Simulation summary

## Al6 In1 P6 Sb1 (R3m)
DFT-PBEsol results
DOS within ~0.4 eV of EF: 0.053 states/eV per atom

## In2Ga5N7 (R3m)
MS0 results
computed bandgap: 0.41 eV

## Ag5 Sn2 (P-1), +0.8% (010) biaxial strain
DFT-PBEsol results
mean atomic volume: 18.8 Å^3/atom

## ordered Ta3W0.5Mo0.5 (I4/mmm), +1% (110) biaxial strain
PET-OMAD-S (machine-learned potential) results
strain energy per atom: 2.211 meV atom⁻¹
mean in-plane normal stress in the tension-positive convention: 2.130 GPa

## In2 Mg3 Pt2 (R-3m), in the Mg3Ni2In2 lattice
DFT-PBEsol results
C33: 176.2 GPa
C44: 31.98 GPa
ν_VRH: 0.379
longitudinal acoustic velocity (polycrystalline average): 4.415 km/s
S-wave velocity of the polycrystalline material: 1.948 km/s
Debye temperature from elastic constants: 252.8 K

## L12 TiNi3 (Pm-3m)
DFT (LDA) results
mean atomic volume: 10.9 Å^3/atom
measured: TiNi3 (P63/mmc): volume 11.67 Å³/atom (diffraction)

## Al4 Co2 Ir3 (Pmmm)
PET-OMat-S (machine-learned potential) results
lowest optical phonon frequency at Γ (imaginary shown as negative): -51.81 1/cm

## Mg1 Sr2 Te3 (P-3m1), ordering with P3m1 symmetry, 17% of pairs unlike
DFT-PBEsol results
mean atomic volume: 32.5 Å^3/atom

## Ca2Pt2Al (Immm)
WC results
DOS within ~0.2 eV of EF: 0.415 states/eV per atom

## Mn1 O1 Sr3 (Pm-3m)
DFT-HSE06 results
magnetic moment: 1.19 Bohr magnetons per atom

## ordered HgS0.5Te0.5 (R3m)
DFT-PBEsol results
DOS within ~0.2 eV of EF: 0.085 states/eV per atom

## Fe1 N1 V3 (Cmcm)
MACE-MPA-0 (machine-learned potential) results
mean atomic volume: 10.9 Å^3/atom

## Cu2 Ni1 Ta1 Ti1 (P4/nmm), -3.6% (110) biaxial strain
PET-OMat-S (machine-learned potential) results
strain energy per atom: 39.30 meV atom⁻¹
mean in-plane normal stress in the tension-positive convention: -13.47 GPa

## Ce1 F1 N1 (R-3m), in the ThNF lattice
DFT-HSE06 results
computed bandgap: 2.15 eV

## Co3 Nb1 Pt1 Ta1 (R3m)
DFT (LDA) results
DOS within ~0.2 eV of EF: 1.418 states/eV per atom

## Al2 Cu3 W1 (P6_3/mmc)
DFT-r2SCAN results
DOS within ~0.4 eV of EF: 0.403 states/eV per atom

## Sc2Fe2Zn (Immm)
PET-OMat-S (machine-learned potential) results
remark: without LO-TO splitting
highest-frequency Γ mode without LO–TO splitting: 261 1/cm

## Ca4Co3Ir3Pb2 (R-3m), +1% biaxial strain in the (0001) plane
vdW-DF results
magnetic moment: 0.31 Bohr magnetons per atom

## epsilon-ditungsten carbide
DFT-HSE06 results
DOS within ~0.2 eV of EF: 0.435 states/eV per atom

## S2 Sc1 (C2/m)
DFT-PBEsol results
bulk modulus K: 85 GPa

## Sb1 Se1 Sn1 (Pnna)
r²SCAN+rVV10 results
computed minimum direct band gap: 1.288 eV

## ordered In0.5Ga0.5P (P3m1)
DFT-HSE06 results
computed minimum direct band gap: 1.336 eV
hole effective mass (harmonic mean over directions): 0.287 m_e
measured: In0.5Ga0.5P (alloy, F-43m): band gap 1.9 eV (295 K)

## Pd (palladium) (Fm-3m)
GFN1-xTB (tight binding) results
E − E_bcc: -25.09 meV atom⁻¹

## Ni4 S1 (I-42m), in the Pd4S lattice
mBEEF results
magnetic moment: 0.42 Bohr magnetons per atom

## ordered Cu2CdGeSe0.5S0.5Te3 (Cm), +1.5% (001) biaxial strain
PET-MAD-S 1.6+D3(BJ) (machine-learned potential) results
mean atomic volume: 26.7 Å^3/atom

## Au1 Cu2 Pd6 Sn3 (Pmmm), -1.5% (010) biaxial strain
HSEsol+SOC results
computed bandgap: 0.00 eV

## Cd1 Hg1 O1 Te1 (P-4), +1.5% (001) biaxial strain
MACE-MPA-0+D3(BJ) (machine-learned potential) results
strain energy per atom: 0.372 meV atom⁻¹
mean in-plane normal stress in the tension-positive convention: 0.168 GPa

## BaB6 (Pm-3m)
DFT-r2SCAN results
G_VRH: 138.9 GPa
E_VRH: 318.1 GPa
C11: 395.2 GPa
C12: 26.65 GPa
C44: 114.8 GPa
ν_VRH: 0.145
measured: Young's modulus 385 GPa (CaB6 type)

## Hf3 N8 Ta5 (Amm2)
DFT-r2SCAN results
heat of formation: -1.44 eV/atom

## Sr2IrO4 (distrontium iridium tetroxide) (P4/mmm)
DFT-PBEsol results
magnetic moment: 0.00 Bohr magnetons per atom
measured: Sr2IrO4 (I41/acd): saturation moment per atom 0.02 μB (weak ferromagnetic net moment from canted spins)

## Co3Ge2S2 (R-3m), +6.75% shear strain between [0001] and [1-100]
DFT-PBEsol results
mean nearest-neighbour distance: 2.229 Å
d_min(Co–first shell): 2.113 Å
longest center-to-vertex distance in the Co coordination polyhedron: 2.154 Å

## Sn1 Ti3 (Pm-3m), -1.6% (001) biaxial strain
HSE12s results
mean Fermi velocity ⟨vF⟩: 2.489 10⁵ m/s
strain energy per atom: 2.251 meV atom⁻¹
mean in-plane normal stress in the tension-positive convention: -1.751 GPa